LDA predicts that the (100) surface of Pd3Cu in I4/mmm (7.6 Å film) has a work function φ of 5.39 eV.
GGA-PBE gives the (010) facet of MnP-type nickel monogermanide (film 6.9 angstroms in thickness) a work function φ of 4.57 eV.
GGA-PBE gives the (101) surface of L10 FePt in P4/mmm (4.4 Å film) a work function φ of 4.69 eV.
GGA-PBE predicts that the (110) facet of bcc elemental iron (film 6.0 angstroms in thickness) has a work function φ of 4.88 eV. When it is measured, the work function is 5.12 eV ((110) face).
PW91 gives the (110) surface of CsCl-type LiAg in Pm-3m (6.7 Å film) a work function φ of 3.57 eV.
r²SCAN predicts that the (010) surface of HfTaSi in Ima2 (6.3 Å film) has a work function φ of 3.50 eV.
PBE+D3(BJ) gives the (010) surface of MgZn3O4 in Amm2 (4.0 Å film) a work function φ of 5.58 eV.
GGA-PBEsol gives the P_Te defect (next to 1 Nb and 2 W) in a sheet of niobium tungsten telluride NbWTe4 (in-plane biaxial strain ε = +3%, substitution fraction 1/24) (remark: doubtful) a work function φ of 4.91 eV.